| Crystal | Symmetry | Case | Functional | Remark | Result | expt. |
|---|---|---|---|---|---|---|
| Ba2Ag2AsBi | P-6m2 | - | LDA | doubtful: it includes the strain energy of another functional's geometry | formation energy per atom -0.69 eV/atom | - |
| 2H-TaSe2 | P63/mmc | -1.6% uniaxial strain along [1-100] | TM | - | mean density of states in a window of roughly ±0.2 eV centred on EF 0.795 states/eV per atom | - |
| rhombohedral SnAl2I6 | R3 | - | PBEsol+D3(BJ) | - | directionally averaged hole effective mass (harmonic mean) 1.057 m0; arithmetic mean of the Voigt and Reuss shear moduli 9.05 GPa; polycrystalline Young's modulus (Hill) 23.76 GPa; elastic stiffness c11 39.03 GPa; elastic stiffness c12 13.32 GPa; elastic stiffness c13 13.61 GPa | - |
| Cr3Si-type Nb3Sb | - | (110) plane strained biaxially by +2.4%, remaining dimensions unchanged | r2SCAN | - | mean density of states in a window of roughly ±0.2 eV centred on EF 0.550 states/eV per atom; total energy per atom referenced to zero strain 25.55 meV atom⁻¹; half-trace of the in-plane stress tensor (compression negative) 8.729 GPa | - |
| orthorhombic TaZrCo4Si4 | Cmmm | - | HSE06 | - | mean density of states in a window of roughly ±0.4 eV centred on EF 0.298 states/eV per atom; arithmetic mean of the Voigt and Reuss shear moduli 136.6 GPa; polycrystalline Young's modulus (Hill) 340.6 GPa; highest Γ-point phonon frequency of the simulation cell 546.1 cm-1; E_mix (ref. Co2ZrSi2 and Co2TaSi2, both I4/mmm) 3.099 meV atom⁻¹; ν_VRH 0.246 | - |
| hexagonal TiZrHf2N4 | P-6m2 | - | PBEsol | - | lowest optical phonon frequency at Γ (imaginary shown as negative) 89.59 cm-1; basal-plane resistivity due to electron-phonon scattering at 300 K 30.34 μΩ·cm; ρc (phonon-limited, 300 K) 10.49 μΩ·cm; electron-phonon interaction constant lambda 0.363; electron mean free path at 300 K 8.554 nm | - |
| monoclinic CdNaKO2 | C2/m | in the RbNaCdO2 lattice | HSE06 | - | nearest-neighbor distance averaged over all atoms 2.338 Å; average K-site bond length (5 nearest neighbors) 2.959 Å | - |
| hexagonal YFI2 | P6_3/mmc | +1.5% (11-20) biaxial strain | r2SCAN+D3(BJ) | - | lowest optical phonon frequency at Γ (imaginary shown as negative) 12.46 cm-1 | - |
| Mg6HfO8 | Fm-3m | - | optB88-vdW | - | atomic volume 10.6 A^3/atom | - |
| Sr2IrGe | R3m | - | PBEsol | without LO-TO splitting | highest-frequency Γ mode without LO–TO splitting 227 cm-1 | - |
| monoclinic AgBaI2Br | C2 | - | r2SCAN+D3(BJ) | - | formation energy per atom -1.63 eV/atom | - |
| triclinic SiCO4 | P1 | - | MACE-MPA-0 (machine-learned potential) | - | atomic volume 12.5 A^3/atom | - |
| cubic ZrYF6 | Fm-3m | +1.5% [110] uniaxial strain, lateral dimensions fixed | r2SCAN | - | mean density of states in a window of roughly ±0.2 eV centred on EF 1.020 states/eV per atom; total energy per atom referenced to zero strain 1.627 meV atom⁻¹; uniaxial stress (tension positive) 1.699 GPa | - |
| trigonal Cu2Mg2Ca3As4 | P-3m1 | - | r2SCAN | - | mass density 4.227 g/cm³; nearest-neighbor distance averaged over all atoms 2.668 Å; a-axis lattice constant 4.235 Å; c lattice constant 15.07 Å; mean distance between the Ca site and its first-shell neighbors 3.116 Å | - |
| rhombohedral GaLiTe2 | R-3m | - | PET-MAD-S 1.6 (machine-learned potential) | - | bulk elastic modulus 36 GPa | - |
| orthorhombic ZnAuCsSe2 | Cmme | [001]–[100] shear strain: +2.25% | PBEsol | - | lowest optical phonon frequency at Γ (imaginary shown as negative) 38.34 cm-1; ⟨ε∞⟩ 6.290; directionally averaged long-wavelength refractive index 2.508 | - |
| orthorhombic GaInPSb | P222_1 | - | MACE-MPA-0 (machine-learned potential) | - | formation energy per atom -0.18 eV/atom | - |
| PtSn2 | Pnnm | - | r2SCAN+D3(BJ)+SOC | - | atomic volume 22.8 A^3/atom | PtSn2 (Fm-3m): volume 22.25 Å³/atom (diffraction) |
| tetragonal CoCu2Ba2O2Se2 | I4/mmm | - | PBEsol+DMFT | - | highest long-lived on-site d-electron moment in the paramagnetic (PM) phase 2.844 Bohr magnetons; maximum short-time (τ = 0) d-shell moment 2.888 Bohr magnetons | - |
| Ag2CdSiS4 | Pmn21 | +2.4% biaxial strain in the (010) plane, other dimensions held | MACE-MPA-0+D3(BJ) (machine-learned potential) | - | total energy per atom referenced to zero strain 9.439 meV atom⁻¹; half-trace of the in-plane stress tensor (compression negative) 2.762 GPa | - |
| orthorhombic MgSe | Pmmn | - | r2SCAN | - | lowest optical phonon frequency at Γ (imaginary shown as negative) 40.67 cm-1; orientation-averaged phonon thermal conductivity at 300 K 6.529 W/mK; average lattice thermal conductivity of the isotopically pure crystal at 300 K 6.795 W/mK | - |
| tetragonal Ca2MgNBi | P4/mmm | - | PBEsol | without LO-TO splitting | highest-frequency Γ mode without LO–TO splitting 415 cm-1 | - |
| rhombohedral Pb2Ge2SeTe3 | R-3m | - | MACE-MPA-0 (machine-learned potential) | - | atomic volume 29.7 A^3/atom | - |
| Cd2SnSiAs4 | I-42m | - | LDA | without LO-TO splitting | highest-frequency Γ mode without LO–TO splitting 389 cm-1 | - |
| zinc blende GaAs | F-43m | [001]–[110] shear strain: +4.5% | GFN1-xTB (tight binding) | - | total energy per atom referenced to zero strain 5.569 meV atom⁻¹; shear stress σs 1.672 GPa | - |
| Sc3CuO6 | P-1 | - | PBEsol | - | lowest optical phonon frequency at Γ (imaginary shown as negative) 146.8 cm-1 | - |
| rhombohedral YbOCl | R-3m | at 4 GPa | r2SCAN+D4 | 4f levels left out | calculated energy gap 5.00 eV | - |
| hexagonal InMn | P6/mmm | ε_[11-20] = -1%, uniaxial | SevenNet-0 (machine-learned potential) | - | atomic volume 19.7 A^3/atom | - |
| hexagonal MoP | P-6m2 | -3% (11-20) biaxial strain | HSE06 | - | atomic volume 13.6 A^3/atom | unstrained MoP (P-6m2): volume 14.35 Å³/atom (diffraction) |
| two-layer pseudowollastonite (CaSiO3) | - | - | PBEsol | without LO-TO splitting | highest-frequency Γ mode without LO–TO splitting 1143 cm-1 | - |
| tetragonal ZnCaCl4 | I4_1/a | - | r2SCAN | - | formation energy per atom -2.05 eV/atom | - |
| NaMg2AlTe4 | I-42m | at 1.5 GPa | PBEsol | - | a-axis lattice constant 6.873 Å; c lattice constant 10.67 Å; mass density 4.013 g/cm³; nearest-neighbor distance averaged over all atoms 2.681 Å; average Na-site bond length (4 nearest neighbors) 2.995 Å | - |